Computed values

formula & symmetry & case & functional & theoretical bandgap energy [eV] & experimental value \\
\hline
CaB2SiO6 & R-3 & - & TM & 6.01 & - \\
NbCsOBrCl3 & P1 & - & r2SCAN-L & 2.34 & - \\
Cd2TiSe2S2 & Fmm2 & - & HISS+SOC & 2.52 & - \\
Ga4In3PAs6 & Cm & - & HISS & 1.38 & - \\
Ag4Rb2Fr2Te3Se & Cm & - & HSE06 & 0.99 & - \\
HfTi2C2N & P3m1 & - & TPSS & 0.00 & - \\
ordered Mg0.25Zn0.75O & Cmmm & -1.2% uniaxial strain along [100] & RS-DDH & 3.54 & Mg0.25Zn0.75O (alloy, P63mc): band gap = 3.83 eV (film, optical absorption) \\
BiInBa2O6 & Fm-3m & - & B1WC & 1.05 & - \\
CsRb3TeHI & Imm2 & +3% shear strain between [100] and [010] & r2SCAN+D4 & 2.54 & - \\
LaCuO3 & R-3c & +1.2% uniaxial strain along [0001] & HSE06 & 0.00 & - \\
ordered AlP0.25As0.75 & R3m & at 4 GPa & HSE06 & 1.99 & - \\
TaTiMg2N4 & P2/m & - & HSE06 & 0.00 & - \\
V3HfCN3 & Amm2 & - & HISS & 0.00 & - \\
Sr4Te3 & R-3m & at 1.5 GPa & r2SCAN-L & 0.00 & - \\
Cu2In4SbAsTe4 & C222 & - & HSE06 & 0.60 & - \\
VIr & Pmma & on the lattice of CrIr & vdW-DF3-opt1 & 0.00 & - \\